{"compound": "alpha-Al", "experimental value": "volume 16.60 Å³/atom (diffraction)", "method": "r2SCAN meta-GGA", "mean atomic volume [Å3/atom]": 15.9}